Simulation summary

Task: estimate the PBEsol result for ferruccite (BF4Na) [Cmcm, orthorhombic] (at a pressure of 1.5 GPa).
Answer: lowest optical phonon at the zone centre (negative if imaginary) 37.62 cm⁻¹

Task: estimate the PBEsol result for HgInPTe [R3m, rhombohedral] ((10-10) plane strained biaxially by +3%).
Answer: energy relative to the unstrained cell 14.38 meV/atom and mean in-plane stress, positive in tension 2.547 GPa

Q: What does r2SCAN give for ordered In0.5Al0.5Se [C2/m, monoclinic]?
A: The formation energy is -0.8 eV per atom.

Q: What does PBEsol+DMFT give for L12 Pt3Ni [Pm-3m] (+4.5% shear strain between [110] and [001])?
A: The calculated band gap is 0.0 eV.

Task: estimate the PET-OMat-S (machine-learned potential) result for S3Te4Zn7 [Imm2, orthorhombic] (under +1.5% shear between [001] and [100]) (remark: without LO-TO splitting).
Answer: highest zone-center phonon frequency 306 cm⁻¹

Q: What does PBEsol give for ordered LaW2Si0.5Ge1.5C [I4mm, tetragonal] (-0.8% axial strain in the [110] direction)?
A: The density of states within about 0.4 eV of the Fermi level is 0.458 states/eV per atom, the energy relative to the unstrained cell is 1.326 meV/atom and the uniaxial stress, positive in tension is -3.191 GPa.

Q: What does PBEsol give for GeS2 [Fdd2, orthorhombic] (under +1.5% shear between [001] and [010])?
A: The lowest optical phonon at the zone centre (negative if imaginary) is 29.01 cm⁻¹, the mean electronic relative permittivity is 4.749 and the long-wavelength refractive index (mean over directions) is 2.179.
Experimentally, unstrained GeS2 (orthorhombic, Fdd2) has a refractive index of 2.25 (single crystal, least principal value, yellow light).

Task: estimate the r2SCAN result for SnTi2 [I4/mmm, tetragonal].
Answer: volume 18 Å³ per atom
When SnTi2 (P63/mmc) is measured, the volume is 17.81 Å³/atom (diffraction).

Q: What does HISS give for Pd2PtSn [P4/mmm, tetragonal] ((001) plane strained biaxially by -4.5%)?
A: The calculated band gap is 0.0 eV.

Q: What does PBEsol give for Au3Te4V [P-43m, cubic] (remark: doubtful)?
A: The mean electronic relative permittivity is 13.31, the mean lattice thermal conductivity at 300 K is 2.187 W/(m K), the mean lattice thermal conductivity at 300 K with a single isotope of each element is 2.195 W/(m K) and the long-wavelength refractive index (mean over directions) is 3.649.

Q: What does WC give for Cu2FeGaTe4 [I-4, tetragonal]?
A: The calculated band gap is 0.0 eV.

Task: estimate the LDA result for Nb2Ni [I4/mcm, tetragonal] ((100) plane strained biaxially by +2.4%).
Answer: density of states within about 0.2 eV of the Fermi level 1.208 states/eV per atom

Q: What does SOGGA give for Hg2Zn5S4Se3 [R3m] (remark: doubtful: it includes the strain energy of another functional's geometry)?
A: The formation energy is -0.5 eV per atom.

Q: What does HISS+SOC give for CdMg3TeSSe2 [Amm2]?
A: The calculated smallest direct gap is 2.275 eV.

Q: What does HISS give for KP2Rh2 [I4/mmm, tetragonal]?
A: The calculated band gap is 0.0 eV.

Task: estimate the HSE06 result for Ir2Ta [Cmcm, orthorhombic].
Answer: density of states within about 0.2 eV of the Fermi level 0.434 states/eV per atom